spinel Cr2CdO4 [No. 227] was studied in DFT (PBE) (remark: of the electrons alone, at long wavelengths), where its optical refractive index equals 2.48 and its optical anisotropy Δn equals 0.000.

Within r2SCAN+rVV10 with independent particles and HSE06's gap, at 589 nm, zincblende AlSb (geometry: r2SCAN-rVV10) is found to have an optical refractive index of 3.69 and an optical anisotropy Δn of 0.000. Experiment gives it a refractive index of 3.18.

rutile MgF2 [P42/mnm] was studied in revPBE+D3 (remark: of the electrons alone, at long wavelengths), where its optical refractive index equals 1.41 and its optical anisotropy Δn equals 0.0138. In the lab, MgF2 (P42/mnm) shows a refractive index of 1.38 (tetragonal, anisotropic) and a size of the birefringence of 0.012 (single crystal, at 589.3 nm).

Within HSE06 hybrid DFT, fluorite-type SrCl2 [Fm-3m] (remark: of the electrons alone, at long wavelengths) is found to have an optical refractive index of 1.65 and an optical anisotropy Δn of 0.000. Experiment gives it a refractive index of 1.65 (at 589 nm).

Al2Be3Si6O18 [No. 192] was studied in BLYP (remark: of the electrons alone, at long wavelengths), where its optical refractive index equals 1.58 and its optical anisotropy Δn equals 0.00478. In experiments on it, the refractive index is 1.57 (beryl, at 589 nm, mean index) and the size of the birefringence is 0.006 (beryl, single crystal, at 589 nm).

Within B3LYP, SrGa2O4 [P21/c] (remark: of the electrons alone, at long wavelengths) is found to have an optical refractive index of 1.74 and an optical anisotropy Δn of 0.0410.

diopside (MgCaSi2O6) was studied in B3LYP (remark: of the electrons alone, at long wavelengths), where its optical refractive index equals 1.66 and its optical anisotropy Δn equals 0.0338. When it is measured, the refractive index is 1.67 (diopside, at 589 nm, single listed index) and the size of the birefringence is 0.03 (diopside, single crystal, at 589 nm, natural mineral, gamma minus alpha).

HoFeO3 [Pnma] (on the r2SCAN+D3 structure) was studied in HSE06 hybrid DFT (remark: on the structure from r²SCAN+D3, of the electrons alone, at long wavelengths), where its optical refractive index equals 2.23 and its optical anisotropy Δn equals 0.0547. Experimentally, it has a size of the birefringence of 0.042 (orthorhombic perovskite, at 633 nm).

Within r2SCANh, Ti3Nd2BaO10 [No. 11] (remark: it relaxed far from the starting structure; of the electrons alone, at long wavelengths) is found to have an optical refractive index of 2.15 and an optical anisotropy Δn of 0.0698.

olivine-type Al2BeO4 was studied in r2SCAN meta-GGA (remark: of the electrons alone, at long wavelengths), where its optical refractive index equals 1.73 and its optical anisotropy Δn equals 0.00712. When it is measured, the refractive index is 1.748 (chrysoberyl, natural mineral) and the size of the birefringence is 0.009 (chrysoberyl, single crystal, natural gem).

PbO [No. 129] was studied in PBE+D3 (remark: of the electrons alone, at long wavelengths), where its optical refractive index equals 2.56 and its optical anisotropy Δn equals 0.139. Measurements on it find a refractive index of 2.61 (litharge, average index, visible) and a size of the birefringence of 0.13 (litharge, at 671 nm, ordinary minus extraordinary index, Li light).

orthorhombic CuGeO3 was studied in PBE0 (remark: of the electrons alone, at long wavelengths), where its optical refractive index equals 1.78 and its optical anisotropy Δn equals 0.197.

Within DFT (PBEsol), TiMgLa2O6 [No. 14] (remark: of the electrons alone, at long wavelengths) is found to have an optical refractive index of 2.29 and an optical anisotropy Δn of 0.0343.

rocksalt NaI (using r2SCAN+D4 cell and atomic positions) was studied in r2SCAN meta-GGA (remark: of the electrons alone, at long wavelengths), where its optical refractive index equals 1.78 and its optical anisotropy Δn equals 0.000. In experiments on NaI (Fm-3m), the refractive index is 1.85 (single crystal).

rocksalt PbTe was studied in revPBE+D3 (remark: of the electrons alone, at long wavelengths), where its optical refractive index equals 5.30 and its optical anisotropy Δn equals 0.000. Experiment gives it a refractive index of 5.7 (infrared).

MgO [Fm-3m] (on the r2SCAN structure) was studied in r2SCAN with independent particles and G0W0's gap, at 589 nm, where its optical refractive index equals 1.64 and its optical anisotropy Δn equals 0.000. In experiments on it, the refractive index is 1.736 (fcc, at 589 nm).

Within B3LYP, CdCl2-type CoCl2 (remark: it relaxed far from the starting structure; of the electrons alone, at long wavelengths) is found to have an optical refractive index of 1.59 and an optical anisotropy Δn of 0.329. Measurements on CoCl2 (R-3m) find a refractive index of 1.51 (at 630 nm).

Within PBEsol+U, orthorhombic FeYO3 [No. 62] (remark: of the electrons alone, at long wavelengths, on the crystal relaxed again in that, with a U of 3.5 eV on Fe) is found to have an optical refractive index of 2.53 and an optical anisotropy Δn of 0.0800. Experimentally, it has a size of the birefringence of 0.034 (single crystal, n_a - n_b, light along c, wavelengths 1100-1800 nm; later compensator data somewhat smaller, polarization rotation spectrum).

Within r2SCAN+U with independent particles and G0W0's gap, at long wavelengths, perovskite CoRbF3 (geometry optimized at the r²SCAN+U level) is found to have an optical refractive index of 1.52 and an optical anisotropy Δn of 0.00119. In the lab, it shows a refractive index of 1.504 (powder, at 589 nm, grain immersion).

Within revPBE+D3, Ba3NiSb2O9 [P63mc] (remark: of the electrons alone, at long wavelengths) is found to have an optical refractive index of 2.42 and an optical anisotropy Δn of 0.0634.

orthorhombic KClO4 was studied in PBE+D3 (remark: of the electrons alone, at long wavelengths), where its optical refractive index equals 1.50 and its optical anisotropy Δn equals 0.00431. As measured, KClO4 (Pnma) has a refractive index of 1.4717.

ScSmO3 [No. 62] was studied in HSE06 hybrid DFT (remark: of the electrons alone, at long wavelengths), where its optical refractive index equals 2.05 and its optical anisotropy Δn equals 0.0511. In experiments on ScSmO3 (Pnma), the refractive index is 2.07 (film, ellipsometry at 400 nm).

Within HSEsol, phenakite-type MoLi2O4 (remark: of the electrons alone, at long wavelengths) is found to have an optical refractive index of 1.65 and an optical anisotropy Δn of 0.00515.

chalcopyrite ZnSiP2 [No. 122] was studied in DFT-LDA (remark: of the electrons alone, at long wavelengths), where its optical refractive index equals 3.30 and its optical anisotropy Δn equals 0.0213. Experimentally, ZnSiP2 (I-42d) has a refractive index of 3.31 (at 600 nm, in the basal plane, 300 K) and a size of the birefringence of 0.007 (at 2066 nm, 300 K).

tetragonal ADA (NH6AsO4) was studied in B3LYP (remark: of the electrons alone, at long wavelengths), where its optical refractive index equals 1.53 and its optical anisotropy Δn equals 0.0762. Experimentally, it has a refractive index of 1.5217 (tetragonal, at 589 nm, along c).

Within r2SCAN+D3, Ga2CaO4 [No. 33] (remark: of the electrons alone, at long wavelengths) is found to have an optical refractive index of 1.82 and an optical anisotropy Δn of 0.0439. In the lab, Ga2CaO4 (phase not stated) shows a refractive index of 1.751 (at 589 nm, least principal value).

Within r2SCAN with independent particles and G0W0's gap, at 589 nm, rutile ZnF2 [P42/mnm] (on the r2SCAN structure) is found to have an optical refractive index of 1.47 and an optical anisotropy Δn of 0.0219. Experimentally, it has a refractive index of 1.497 (rutile, single crystal).

tetragonal scheelite BiVO4 [I41/a] was studied in DFT-LDA (remark: of the electrons alone, at long wavelengths), where its optical refractive index equals 2.71 and its optical anisotropy Δn equals 0.231. Experimentally, BiVO4 (phase not stated) has a refractive index of 2.45 (single crystal, at 670 nm, mean refractive index).

Within r2SCAN+D3, KTP-type TlTiO5P (remark: D3 may have made this false; of the electrons alone, at long wavelengths) is found to have an optical refractive index of 2.06 and an optical anisotropy Δn of 0.0758.

Within revPBE+D3, rocksalt LiBr (remark: of the electrons alone, at long wavelengths) is found to have an optical refractive index of 1.88 and an optical anisotropy Δn of 0.000. Experimentally, it has a refractive index of 1.784 (at 589 nm, 298 K).

MgLiPO4 [No. 62] was studied in PBE0 (remark: of the electrons alone, at long wavelengths), where its optical refractive index equals 1.59 and its optical anisotropy Δn equals 0.0175.

Within r2SCAN with independent particles and r2SCAN's gap, at long wavelengths, SrN2O6 [No. 205] (r²SCAN-relaxed geometry) is found to have an optical refractive index of 1.71 and an optical anisotropy Δn of 0.000. In the lab, SrN2O6 (Pa-3) shows a refractive index of 1.588 (single crystal, at 589 nm, 298 K).